Simulation summary

* 2H-indium arsenide, ε_biax = +1% in the (11-20) plane: PET-OMat-S (machine-learned potential) average volume per atom 30.1 Å³ per atom [observed: unstrained InAs (F-43m): volume 27.79 Å³/atom (diffraction)]
* βII-lithium orthovanadate, uniaxial strain ε = +1.6% along [010]: SevenNet-0 (machine-learned potential) average volume per atom 11.2 Å³ per atom [observed: unstrained Li3VO4 (Pmn21): volume 10.65 Å³/atom (diffraction)]
* CdZnSeTe (space group P3m1), +2.4% uniaxial strain along [11-20]: DFT (PBEsol) average volume per atom 28.3 Å³ per atom
* ordered CdSe0.5Te0.5 (space group P3m1): PET-OMat-S (machine-learned potential) average volume per atom 33.1 Å³ per atom